Within r2SCAN with independent particles and r2SCAN's gap, tetragonal AgGaS2 (r²SCAN-relaxed geometry) (remark: at long wavelengths) is found to have a n of 2.55 and a birefringence δ of 0.0584. In experiments on it, the refractive index is 2.4 (chalcopyrite) and the size of the birefringence is 0.053 (single crystal, negative uniaxial).
sulvanite Cu3VS4 (r²SCAN-relaxed geometry) was studied in PBE0, where its computed VBM–CBM gap equals 2.8 eV. Experiment gives Cu3VS4 (P-43m) a band gap of 1.55 eV (powder, optical spectroscopy).
Zn2In2S5 in R3m was studied in DFT-PBEsol, where its formation energy equals -0.6 eV per atom.
tetragonal Cr5Si3 was studied in rev-vdW-DF2, where its Cr spin moment equals 0.00 μ_B and its Si spin moment equals 0.00 μ_B.
Eu2W3O12 in C2/c was studied in DFT-HSE06, where its cell parameter a equals 7.718 Å, its unit-cell edge length b equals 11.507 Å, its c lattice constant equals 11.471 Å and its angle between the a and c axes equals 109.55 deg.
tetradymite-type Sb2Te2Se in R-3m was studied in vdW-DF2, where its longitudinal sound velocity equals 2.70 km s⁻¹, its transverse speed of sound equals 1.56 km s⁻¹ and its ΘD equals 147 K.
Within B3LYP, Hg7InS6Cl5 in P-1 (remark: it relaxed far from the starting structure) is found to have a mean atomic volume of 30 A^3/atom. As measured, it has a volume of 25.02 Å³/atom (293 K, diffraction).
Within LAK, B1 ScN is found to have a mean atomic volume of 12 A^3/atom. Measurements on it find a volume of 11.39 Å³/atom (diffraction).
Within DFT-r2SCAN, KYbSiS4 in P21 is found to have a cell parameter a of 6.398 Å, a unit-cell edge length b of 6.619 Å, a c lattice constant of 8.540 Å and an angle between the a and c axes of 107.35 deg. When it is measured, a = 6.316, b = 6.557, c = 8.571 Å (single crystal, 298 K, single-crystal X-ray diffraction, on the paper's own axes).
Ag8GeS6 in Pna21 was studied in OFR2 (remark: it relaxed far from the starting structure), where its cell parameter a equals 15.046 Å, its unit-cell edge length b equals 7.399 Å and its c lattice constant equals 10.517 Å. Experiment gives it a = 15.149, b = 7.476, c = 10.589 Å (diffraction, on the paper's own axes).
Within MS2, bcc Fe in Im-3m is found to have a Fe spin moment of 2.04 μ_B. Experimentally, it has an ordered moment of 2.2 μB (bcc, for Fe, 0 K, neutron diffraction).
Within revPBE, vacancy-ordered double perovskite Cs2TeBr6 in Fm-3m is found to have a formation energy of -1.1 eV per atom.
Within DFT-PBEsol, hardystonite (Ca2ZnSi2O7) is found to have a computed minimum direct band gap of 4.30 eV.
Within optB86b-vdW, CsGdZnTe3 in Cmcm is found to have a cell parameter a of 4.407 Å, a unit-cell edge length b of 16.639 Å and a c lattice constant of 11.683 Å. Measurements on CsGdZnTe3 (Cmcm) find a = 4.416, b = 16.715, c = 11.699 Å (153 K, X-ray diffraction, on the paper's own axes).
Within PBE0, Cs2SO4 in Pnma is found to have an ω_max(Γ) with LO-TO splitting of 1180 cm⁻¹.
Within optB86b-vdW, half-Heusler TiNiSn in F-43m is found to have a longitudinal sound velocity of 5.58 km s⁻¹, a transverse speed of sound of 3.12 km s⁻¹ and a ΘD of 400 K. In experiments on it, the Debye temperature is 417 K (calorimetric, low-temperature specific heat).
LaAl in Cmcm was studied in r2SCAN0, where its cell parameter a equals 9.439 Å, its unit-cell edge length b equals 7.816 Å and its c lattice constant equals 5.776 Å.
EuZn2P2 in P-3m1 was studied in DFT-r2SCAN, where its cell parameter a equals 4.059 Å and its c lattice constant equals 6.890 Å. Experiment gives it a = 4.078, c = 6.983 Å (15 K, powder XRD).
kyawthuite (BiSbO4) was studied in r2SCAN+D4, where its computed minimum direct band gap equals 3.53 eV.
SeCl4 in C2/c was studied in MS2, where its mean atomic volume equals 31 A^3/atom. Experimentally, SeCl4 (C2/c) has a volume of 27.18 Å³/atom (diffraction).
Within vdW-DF2, GdVO4 in I41/amd is found to have a cell parameter a of 7.354 Å and a c lattice constant of 6.508 Å. In experiments on it, a = 7.211, c = 6.35 Å (zircon type, X-ray diffraction).
Within r2SCAN+D4, Reuss's bound, as under hydrostatic pressure, paraelectric SbSI in Pnma is found to have an incompressibility of 17 GPa.
Within r2SCAN+D4, Cd2SnO4 in Pbam is found to have a cell parameter a of 5.576 Å, a unit-cell edge length b of 9.895 Å and a c lattice constant of 3.192 Å. In experiments on it, a = 5.546, b = 9.888, c = 3.193 Å (diffraction, on the paper's own axes).
Within BLYP, SrB6 in Pm-3m is found to have a cell parameter a of 4.221 Å. When it is measured, a = 4.198 Å (CaB6 type, 300 K, X-ray diffraction).
Rb2AgVS4 in Fddd was studied in optB86b-vdW, where its computed VBM–CBM gap equals 1.3 eV.
downeyite (SeO2) was studied in AM05, where its cell parameter a equals 8.606 Å and its c lattice constant equals 5.130 Å. Measurements on SeO2 (P42/mbc) find a = 8.364, c = 5.064 Å (tetragonal).
Cs2In2(Te4O10)(TeO3)2 in P-1 was studied in vdW-DF3-opt2, where its formation energy equals -1.4 eV per atom.
monoclinic HfO2 in P21/c was studied in DFT-HSE06, where its formation energy equals -3.6 eV per atom. Experimentally, it has a formation enthalpy of -1145 kJ/mol, or -3.956 eV/atom (monoclinic).
hercynite (FeAl2O4) was studied in r2SCAN+D3 (remark: D3 may have made this false), where its Fe spin moment equals 3.23 μ_B.
Within DFT-r2SCAN, Ca3Cr2Si3O12 in Ia-3d is found to have a shear modulus of a randomly oriented polycrystal of 95.6 GPa, an isotropic Young's modulus of 240 GPa, a ν_iso of 0.253, an elastic tensor component C11 of 311 GPa, an elastic tensor component C12 of 87.0 GPa and an elastic tensor component C13 of 87.0 GPa. Experiment gives it a shear modulus of 92 GPa (uvarovite garnet), a C11 of 304 GPa (uvarovite, garnet, single crystal, 298 K) and a C12 of 91 GPa (uvarovite, garnet, single crystal, 298 K).
rhombohedral CsGeBr3 was studied in r2SCAN-L, where its computed VBM–CBM gap equals 1.5 eV.
cryolite (Na3AlF6) (r²SCAN-relaxed geometry) was studied in diffusion Monte Carlo, where its E_coh equals 4.70 eV per atom.